DFT results

Ir1 Mo1 O5 in Amm2, No. 38 was studied in DFT-r2SCAN, where its volume equals 13.1 Å³/atom.
Experiment gives unstrained CaTiO3 (I4/mcm) a volume of 11.76 Å³/atom (298 K, diffraction). tetragonal CaTiO3 in I4/mcm (-2% uniaxial strain along [110]) was studied in DFT-r2SCAN, where its volume equals 11.1 Å³/atom.
Ge1 Mg1 P2 in Pna2$_1$, No. 33 was studied in DFT-PBEsol, where its volume equals 22.0 Å³/atom.
Al1 Nb1 Ru4 Ti2 in R$\bar{3}$m, No. 166 (ε$_{biax}$ = +1.6% in the (11$\bar{2}$0) plane) was studied in PET-OMat-S (machine-learned potential), where its volume equals 15.0 Å³/atom.
Al4 Ni2 W3 in C222, No. 21 (7.5 GPa) was studied in EAM (force field), where its volume equals 14.6 Å³/atom.
In experiments on ZnS (P63mc), the volume is 19.81 Å³/atom (4-layer polytype, diffraction). 4H-ZnS in P63mc was studied in AM05, where its volume equals 19.2 Å³/atom.
When unstrained SnSb (Fm-3m) is measured, the volume is 28.79 Å³/atom (diffraction). rocksalt SnSb in Fm$\bar{3}$m, No. 225 ([001] axis strained uniaxially by -1%) was studied in DFT-r2SCAN, where its volume equals 28.7 Å³/atom.
In experiments on TaCr2 (P63/mmc), the volume is 14.11 Å³/atom (diffraction). Within DFT-PBEsol, TaCr2 in P63/mmc is found to have a volume of 13.5 Å³/atom.
ordered Mg$_{0.25}$Cd$_{0.5}$Zn$_{0.25}$Se in P3m1, No. 156 was studied in DFT-PBEsol, where its volume equals 26.3 Å³/atom.
In the lab, GaAs (F-43m) shows a volume of 22.59 Å³/atom (diffraction). WZ GaAs was studied in WC, where its volume equals 23.0 Å³/atom.
When Ba2CaOsO6 (Fm-3m) is measured, the volume is 14.60 Å³/atom (diffraction). Within PET-OMat-S (machine-learned potential), Ba2CaOsO6 in Fm-3m is found to have a volume of 15.1 Å³/atom.
Within rigid-ion Morse (force field), ordered Sn$_{0.75}$Si$_{0.25}$O$_2$ in C2/m, No. 12 is found to have a volume of 11.0 Å³/atom.
As measured, As1 Nb1 (I41md) has a volume of 17.39 Å³/atom (diffraction). Within WC, As1 Nb1 in Fm$\bar{3}$m, No. 225 is found to have a volume of 17.8 Å³/atom.
Within SevenNet-l3i5 (machine-learned potential), HfGeW2O10 in Pmm2 (-1% biaxial strain in the (001) plane) is found to have a volume of 12.9 Å³/atom.
Within DFT-PBE, C4 Nb1 Ta2 Ti1 in Cmmm, No. 65 (ε$_{biax}$ = -0.8% in the (001) plane) is found to have a volume of 10.8 Å³/atom.
In the lab, unstrained PtSn2 (Fm-3m) shows a volume of 22.19 Å³/atom (diffraction). fluorite-type PtSn$_2$ in Fm$\bar{3}$m, No. 225 (ε$_{biax}$ = -2.4% in the (001) plane) was studied in DFT (LDA), where its volume equals 21.4 Å³/atom.